Crystal  Space group  Theory  Volume per atom [Å³/atom]  measured
CsPt2Ag3  P6/mmm  DFT (PBE)  22.7  -
NdIr4B4  P42/n  DFT (r2SCAN)  12.9  volume 12.81 Å³/atom (diffraction)